Simulation summary

Calculations on Ga3ScO6 [R-3, no. 148] (R-3 ordering, 50% unlike pairs) with PBE yield a volume of 11 Å³ per atom.
Calculations on TiBiFe2O6 [R3] with PBEsol yield a density of states within about 0.2 eV of the Fermi level of 0.778 states/eV per atom, a spin polarisation near the Fermi level of 17.91 % and a largest spin moment on one atom of 3.540 μB.
With r2SCAN, we obtain for ZrOs2 [P63/mmc, no. 194] (external pressure of 3 GPa) a volume of 17 Å³ per atom. Measurements on ZrOs2 (P63/mmc) at ambient pressure find a volume of 16.57 Å³/atom (diffraction).
With LDA, we obtain for rutile SnO2 [P42/mnm, no. 136] an elastic constant C33 of 410.7 GPa and an elastic constant C44 of 83.53 GPa. Measurements on it find a C33 of 449.6 GPa (cassiterite (rutile structure), 298 K) and a C44 of 103 GPa (single crystal, ultrasonic pulse superposition).